crystal & space group & system & method & remark & result & experiment \\
\hline
ZnSn3O4 & P4mm & at 6 GPa & PBE+D3(BJ) & - & ΔV/V -13.29 % & - \\
As₂MnNb & #164 & - & PBEsol & - & V/N 15.8 Å³ per atom & - \\
HfPtSe₂Te₂ & #10 & at 6 GPa & PBEsol & - & V/N 21.7 Å³ per atom & - \\
KNbO3 & P4mm & +1.6% uniaxial strain along [100] & PBEsol & - & strain energy per atom 3.213 meV/atom; σ_uniaxial (tensile > 0) 5.206 GPa & - \\
Be₂Os & #194 & on the lattice of Be2Fe & SCAN & - & N(E) within ~0.4 eV of E_F 0.401 states/eV per atom & - \\
Ge₅Pb₃Sn₂ & #160 & - & PET-OMAD-S (machine-learned potential) & - & G_Hill 16.70 GPa; E_VRH 44.43 GPa; elastic modulus C11 69.98 GPa; elastic modulus C12 32.92 GPa; elastic modulus C13 28.04 GPa; elastic modulus C33 74.30 GPa & - \\
Ca₂O₆SnTi & #87 & - & PBEsol & doubtful: it includes the strain energy of another functional's geometry & E_f -2.74 eV/atom & - \\
BiKMg & #129 & - & r²SCAN & - & a-axis length 4.899 angstrom; c 8.394 angstrom; theoretical density 4.491 g/cm^3; mean nearest-neighbour distance 3.217 angstrom & a = 4.881, c = 8.382 Å \\
MoSe₂Te₂W & #187 & +1.2% biaxial strain in the (0001) plane & r2SCAN+rVV10 & - & calculated min. direct gap 0.779 eV & - \\
Cr2PCl & P-4m2 & - & r²SCAN & - & maximum atom-resolved spin moment 3.853 μ_B & - \\
InSbTe₃ & #8 & - & vdW-DF-cx & doubtful: it includes the strain energy of another functional's geometry & energy relative to the P1̄ ordering 3.024 meV/atom & - \\
Al₂NiTi & #139 & - & PBE & - & N(E) within ~0.2 eV of E_F 1.030 states/eV per atom; ⟨v_F⟩ 2.170 10⁵ m/s; spin polarisation near the Fermi level 13.85 %; maximum atom-resolved spin moment 0.677 μ_B & - \\
BaCaF2Cl2 & P4mm & -0.8% uniaxial strain along [001] & SevenNet-0 (machine-learned potential) & - & strain energy per atom 0.159 meV/atom; σ_uniaxial (tensile > 0) -0.303 GPa & - \\
AlAsGa₂Sb₂ & #119 & - & RPBE & - & V/N 22.9 Å³ per atom & - \\
PtS₄V & #12 & - & PBE+D3(BJ) & - & E_f -0.61 eV/atom & - \\
Ga₂Pd₂Sr & #139 & - & MACE-MPA-0 (machine-learned potential) & - & V/N 20.9 Å³ per atom & - \\